Simulation summary

CuHfNS (R-3m), (11-20) surface, 7.2 Å film by PET-OMat-S (machine-learned potential) -> specific surface energy 0.88 J m⁻²
Heusler MnCo2Sn, Sn-site Ta, on 1 of 8 sublattice sites by AM05 -> DOS near E_F (about ±0.4 eV) 0.472 states/eV per atom, spin polarisation in the vicinity of the Fermi level 35.49 %, total spin moment m_s of the cell 40.98 μ_B, max. atomic spin moment m_s 3.325 μ_B
LaY4Al2 (R-3m), (10-11) surface, 13.5 Å film by r²SCAN -> mean nearest-neighbor separation 3.129 angstrom, height difference between the highest and lowest nuclei in the film 11.78 angstrom, shortest interatomic distance d_min 3.013 angstrom
CdHg2S2Se (C2), Se-site Sb, on 1 of 4 sublattice sites by rVV10 (remark: doubtful) -> substitution energy 1.04 eV
Rh2PtNiAl4 (R-3m), neutral Rh vacancy, 32-atom cell by r²SCAN -> mean outward displacement of first-shell atoms from the defect site -0.031 angstrom, maximum change in position of a host atom 0.091 angstrom
Pb7S3Se4 (C2/m), N substituting for S (site 2 of 2), 1 in 9 by r²SCAN -> unit-cell edge length a 7.444 angstrom, unit cell dimension b 4.253 angstrom, c lattice constant 24.76 angstrom, average of the 6 shortest interatomic distances from the doping site 2.767 angstrom, relative change in volume per atom -1.357 %
Sr3MoO6 (R-3), Sr-site K, on 1 of 12 sublattice sites by r2SCAN+D3(BJ)-ATM (remark: doubtful: it includes the strain energy of another functional's geometry) -> substitution energy 4.60 eV
Sr3BeN2O(110) surface (P4/mmm), film thickness 10.6 Å by GGA-PBEsol -> ionization potential 2.84 eV
SnPtSe4 (C2/m), ultrathin sheet, 2-layer by rev-vdW-DF2 -> hole eff. mass (directional harmonic avg.) 0.408 m_e
Sn4GeS4Se6 (P1), Sn-site Ga (site 4 of 4), on 1 of 8 sublattice sites by optB88-vdW -> calculated energy gap between occupied and unoccupied states 0.000 eV
Sc3BC3 (P4/mmm), (110) surface, 7.0 Å film by r²SCAN -> vacuum work function 3.66 eV
RhPt(101) surface (P4/nmm), film thickness 10.2 Å by r2SCAN+SOC (remark: doubtful) -> DOS near E_F (about ±0.2 eV) 1.557 states/eV per atom
Bi2Fe4O9 (Pbam) by r²SCAN (remark: not the ground state) -> max. atomic spin moment m_s 4.079 μ_B; vs lab value: ordered moment 3.73 μB (single crystal, for Fe, 15 K, single-crystal neutron diffraction)
Sr2Sc2O5 (C2/m), (110) surface, 7.7 Å film by GGA-PBEsol -> conduction band minimum below the vacuum level 1.04 eV
Ta2Mo5(10-11) surface (R-3m), film thickness 3.8 Å by r2SCAN+SOC -> vacuum work function 4.08 eV
YSc6InN8 (C2/m), N-site O (next to 4 Sc and 2 Y), on 1 of 16 sublattice sites by GGA-PBEsol -> calculated width of the largest electronic gap close to E_F 0.516 eV, calculated energy gap between occupied and unoccupied states 0.000 eV
CdZn4Te5(100) surface (I-4), film thickness 14.6 Å by HISS+SOC -> ionization potential 5.92 eV
CoPt3Ni2(010) surface (Cmmm), film thickness 11.4 Å by GGA-PBEsol -> mean nearest-neighbor separation 2.566 angstrom, height difference between the highest and lowest nuclei in the film 9.434 angstrom, shortest interatomic distance d_min 2.546 angstrom
BeSeO (P2_13) by LDA (remark: doubtful: it includes the strain energy of another functional's geometry) -> formation energy referenced to the Pa-3 phases of BeO2 and BeSe2 170.5 meV atom⁻¹
KAgF3(100) surface (Pnma), film thickness 12.3 Å by r2SCAN-L -> vacuum work function 6.14 eV
LaTiPt2Zn (I-4m2), (100) surface, 6.0 Å film by PBEsol+DMFT -> largest local d moment surviving at long times in the paramagnet 0.365 μ_B, largest instantaneous d-shell magnetic moment 1.679 μ_B, quasiparticle mass enhancement factor m*/m_b 1.157
In5SnSb3Te (P1), Ge substituting for In (site 5 of 5), 1 in 15 by PET-OMat-S (machine-learned potential) -> substitution energy 0.83 eV
Pt4NiAl2Co3 (Amm2) by HSE06 -> DOS near E_F (about ±0.4 eV) 0.204 states/eV per atom, spin polarisation in the vicinity of the Fermi level -4.66 %, max. atomic spin moment m_s 2.432 μ_B
NbPtSi (Pnma), Pt-site Co, with 25% cobalt by r²SCAN -> DOS near E_F (about ±0.4 eV) 0.525 states/eV per atom
NiAs-type ScTe, Sc-site Sn, on 1 of 24 sublattice sites by OFR2 -> DOS near E_F (about ±0.4 eV) 0.804 states/eV per atom
SnGe4O9 (C2) by PBE0 -> calculated width of the largest electronic gap close to E_F 5.361 eV, calculated energy gap between occupied and unoccupied states 5.361 eV
PtPd2Au(11-20) surface (C2/m), film thickness 5.6 Å by r²SCAN -> vacuum work function 5.20 eV
IrAl3(001) surface (Cmcm), film thickness 12.7 Å by GGA-PBEsol -> vacuum work function 4.28 eV
In3GaP3As (Amm2), neutral Ga on the As site, relative to the pure elements, supercell of 32 atoms by PET-OMat-S (machine-learned potential) -> E_form 1.79 eV
AgBiF4 (P4/mmm) by GGA-PBEsol (remark: without LO-TO splitting) -> ω_max(Γ) 361 cm⁻¹
Ga4Al2As3P3 (C2) by GFN1-xTB (tight binding) -> cell volume per atom 22.5 Å³ per atom
GaAl6P3As4 (C2/m), Al-site Mg (next to 5 As and 1 P), on 1 of 18 sublattice sites by PET-OMAD-S (machine-learned potential) -> substitution energy -0.20 eV